Simulation summary

Compound	Space group	System	Functional	Remark	Result	measured
h-BN	#194	uniaxial strain ε = -1.6% along [11-20]	DFT (PBE)	doubtful: the cell may not be fully relaxed	theoretical direct band gap 3.589 eV	BN (hexagonal (layered), P63/mmc): smallest direct gap = 6.42 eV (film, 300 K, photocurrent excitation spectroscopy)
PbTiSr2O6	#123	-	MS2	-	theoretical band gap 1.51 eV	-